Experimentally, Ge (Fd-3m) has a volume of 22.64 Å³/atom (298 K, diffraction). We ran GFN1-xTB (tight binding) on hexagonal-diamond germanium and found that its cell volume per atom is 24.3 Å³/atom.